crystal & symmetry & system & measured & functional & remark & volume [Å³ per atom] \\
\hline
LiAlC4N4 & P-43m & - & - & DFT-PBEsol & - & 21.0 \\
ordered Ag$_2$ZnSn$_{0.5}$Si$_{0.5}$O$_4$ & P1, No. 1 & (100) in-plane biaxial strain of -0.8% & - & MACE-MPA-0 (machine-learned potential) & - & 14.5 \\
PdPt4 & C2/m & +1% uniaxial strain along [010] & - & DFT (r2SCAN) & - & 15.3 \\
SrCaMgAl7 & P-4m2 & at 8 GPa & - & PET-OMat-S (machine-learned potential) & - & 19.8 \\
RhAl & P2$_1$3, No. 198 & - & - & PET-OMAD-S (machine-learned potential) & - & 13.6 \\
PbSe & I-43m & - & PbSe (Fm-3m): volume = 28.45 Å³/atom (120 K, diffraction) & DFT (r2SCAN) & - & 58.4 \\
Ti$_6$CrSb$_2$ & Amm2, No. 38 & - & - & MACE-MPA-0 (machine-learned potential) & doubtful: it relaxed to a cell whose proportions differ from the given one's by over 8% & 17.6 \\
MoO3 & Cmcm & +2% uniaxial strain along [100] & unstrained MoO3 (Pnma): volume = 12.69 Å³/atom (diffraction) & r²SCAN+rVV10 & - & 12.4 \\
α-AgGaO$_2$ & - & (0001) in-plane biaxial strain of +2.25% & unstrained AgGaO2 (Pna21): volume = 13.59 Å³/atom (293 K, diffraction) & WC & - & 12.5 \\
UPb & Pm$\bar{3}$m, No. 221 & - & UPb (I41/amd): volume = 27.57 Å³/atom (diffraction) & HSE03 & - & 27.9 \\
ordered LiNbSe$_{0.5}$Te$_{1.5}$ & P3m1, No. 156 & pressure: 4 GPa & - & DFT (r2SCAN) & - & 20.4 \\
C$_{12}$H$_7$NO$_3$ & P$\bar{1}$, No. 2 & pressure: 3 GPa & C12H7NO3 (P-1) at ambient pressure: volume = 10.20 Å³/atom (293 K, diffraction) & r²SCAN+D3(BJ) & - & 8.4 \\
Cs$_2$SrTe$_2$ & Ibam, No. 72 & - & - & hybrid DFT (HSE06) & - & 54.7 \\
Tl$_2$SbBi & F$\bar{4}$3m, No. 216 & - & - & DFT-PBEsol & - & 38.5 \\
TiMnRhGe & F$\bar{4}$3m, No. 216 & - & - & BLYP & - & 14.1 \\
CaInCl$_3$ & R3m, No. 160 & - & - & DFT-PBEsol & - & 30.7 \\
CoFe & R$\bar{3}$m, No. 166 & - & CoFe (Pm-3m): volume = 11.66 Å³/atom (diffraction) & DFT-PBEsol & - & 10.9 \\
Hf$_2$TiBi & Cmcm, No. 63 & - & - & DFT-PBEsol & - & 21.8 \\
SmScP$_2$ & R$\bar{3}$m, No. 166 & - & - & DFT (r2SCAN) & - & 21.9 \\
Lu$_2$SeO$_5$ & Aem2, No. 39 & - & - & HSE06+D3(BJ) & - & 13.5 \\
Nb & - & -2% axial strain in the [001] direction & unstrained Nb (Im-3m): volume = 17.98 Å³/atom (diffraction) & rev-vdW-DF2 & - & 17.8 \\
Rb$_2$Cu$_2$HfTe$_4$ & C2/m, No. 12 & - & - & PET-OMat-S (machine-learned potential) & - & 30.3 \\
BiTe & Fm$\bar{3}$m, No. 225 & (001) in-plane biaxial strain of +1.5% & unstrained BiTe (Fm-3m): volume = 33.85 Å³/atom (diffraction) & PET-OMat-S (machine-learned potential) & - & 34.7 \\
Fe4Zr5Si3 & C2 & - & - & MACE-MPA-0 (machine-learned potential) & - & 17.9 \\
ordered Sn$_{0.25}$Ge$_{0.75}$S$_{0.25}$Te$_{0.25}$Se$_{0.5}$ & Amm2, No. 38 & - & - & DFT-PBEsol & - & 23.4 \\
SnNi4S4 & I-42m & - & - & DFT (r2SCAN) & - & 16.4 \\
La$_2$In$_2$Ge$_2$O & I4/mmm, No. 139 & - & - & SevenNet-0 (machine-learned potential) & - & 24.4 \\
MoAs2 & C2/m & +2.4% biaxial strain in the (001) plane & unstrained MoAs2 (C2): volume = 16.77 Å³/atom (diffraction) & DFT (r2SCAN) & - & 17.5 \\
Ca2In & Pnma & - & volume = 32.53 Å³/atom (diffraction) & DFT (r2SCAN) & - & 32.2 \\
KTaO3 & Pm-3m & - & volume = 12.69 Å³/atom (298 K, diffraction) & vdW-DF2 & - & 13.6 \\
MgCu$_2$F$_{12}$ & P$\bar{4}$m2, No. 115 & - & - & r²SCAN+D3(BJ) & - & 12.7 \\
Sr$_2$FeZnO$_6$ & Fm$\bar{3}$m, No. 225 & - & - & DFT-PBEsol & - & 11.5 \\